Task: estimate the GGA-PBEsol result for MoGeSi (space group Pnma, #62).
Answer: lattice parameter a 6.199 angstrom, unit-cell parameter b 3.365 angstrom and lattice parameter c 8.488 angstrom

Task: estimate the r²SCAN result for Cl at the C position (Cl_C) (next to 4 Hf and 2 Ta) in Hf4TaC5 (space group I4/m, #87) (Cl doping level: 5%).
Answer: lattice parameter a 7.309 angstrom, lattice parameter c 4.643 angstrom, average bond length at the dopant site (6 nearest neighbors) 2.535 angstrom and volume change per atom 2.294 %

Task: estimate the GGA-PBEsol result for Zn at the Ga position (Zn_Ga) in Al3GaO6 (space group R3, #146) (substitution level 1/4).
Answer: lattice parameter a 4.837 angstrom, lattice parameter c 13.14 angstrom, average bond length at the dopant site (6 nearest neighbors) 2.059 angstrom and volume change per atom 0.396 %

Task: estimate the GGA-PBEsol result for Ni2In3 (space group P-3m1).
Answer: lattice parameter a 4.352 angstrom, lattice parameter c 5.285 angstrom, mass per unit volume 8.849 g cm⁻³, average nearest-neighbor distance 2.617 angstrom and separation of the closest pair of atoms 2.616 angstrom
Experimentally, it has a = 4.39 Å (experimental value quoted from a crystallographic compilation).